Calculated properties

Cs3GeCl6 (P21/c) | r2SCAN+rVV10 | theoretical E_g 0.51 eV
MgFe4(PO4)4 (P-1) | hybrid DFT (HSE06) | theoretical E_g 1.82 eV
Ti6AlSb2 (P-62m) | DFT (r2SCAN) | theoretical E_g 0.00 eV
SrPaO2N (I4/mcm) | hybrid DFT (HSE06) | theoretical E_g 3.49 eV
CrAlSi (Fdd2) | hybrid DFT (HSE06) | theoretical E_g 0.00 eV
Y2MnIr4Ga3 (P-4m2) | DFT (r2SCAN) | theoretical E_g 0.00 eV
AgBiMo4O14 (I4) | GW (G0W0@r2SCAN) | theoretical E_g 4.61 eV
Ba2SnBi2 (Immm) | hybrid DFT (HSE06) | theoretical E_g 0.00 eV
PdIr5S8 (F-43m) | DFT (r2SCAN) | theoretical E_g 0.00 eV
Hg3ZnSe4 (I-42m) | hybrid DFT (HSE06) | theoretical E_g 0.39 eV
RbGdSe2 (R-3m) | hybrid DFT (HSE06) | theoretical E_g 2.74 eV
CaMg3SiN4 (I41/a) | hybrid DFT (HSE06) | theoretical E_g 3.70 eV
Li2Ni(CO3)2 (P21/c) | hybrid DFT (HSE06) | theoretical E_g 5.27 eV
CuAsTe (Pnma) | hybrid DFT (HSE06) | theoretical E_g 0.00 eV
LiPmGeO4 (Pbcn) | hybrid DFT (HSE06) (remark: 4f levels left out) | theoretical E_g 6.12 eV
Cu9SbAs2S12 (I-42m) | hybrid DFT (HSE06) | theoretical E_g 0.63 eV
CuOsF6 (P-31c) | hybrid DFT (HSE06) | theoretical E_g 0.48 eV
Y8SiTe4Se3 (R-3m) | hybrid DFT (HSE06) | theoretical E_g 0.00 eV
C10H12Br2CuN4O2 (P-1) | hybrid DFT (HSE06) | theoretical E_g 2.68 eV
TlPb2InF8 (P2/m) | hybrid DFT (HSE06) | theoretical E_g 4.34 eV
antiperovskite Yb3SnO | hybrid DFT (HSE06) | theoretical E_g 0.00 eV
gamma-Cu2V2O7 | hybrid DFT (HSE06) | theoretical E_g 3.40 eV; vs measured: Cu2V2O7 (C2/c): band gap = 2.22 eV (powder, diffuse reflectance)
Ca7Mg3 (C2/m) | DFT (r2SCAN) | theoretical E_g 0.00 eV
Ga2Te5 (I4/m) | hybrid DFT (HSE06) | theoretical E_g 1.52 eV; vs measured: Ga2Te5 (I4/m): smallest direct gap = 1.36 eV (film, optical absorption corrected for scattering)
Ag2BiSbSe4 (Imma) | hybrid DFT (HSE06) | theoretical E_g 0.66 eV
SrIn2CrF8 (P-1) | hybrid DFT (HSE06) | theoretical E_g 3.14 eV
CeNp3O8 (Cmmm) | DFT (r2SCAN) | theoretical E_g 0.42 eV
Sr(OH)I (Pnma) | hybrid DFT (HSE06) | theoretical E_g 4.87 eV
Li3La2CeS6 (C2/m) | DFT (r2SCAN) | theoretical E_g 0.71 eV
C3H6P2O3 (Pmn21) | hybrid DFT (HSE06) | theoretical E_g 6.08 eV
K3TbY2S6 (C2/m) | hybrid DFT (HSE06) (remark: 4f levels left out) | theoretical E_g 3.25 eV
Ba3Ca2As4 (C2/m) | hybrid DFT (HSE06) | theoretical E_g 0.33 eV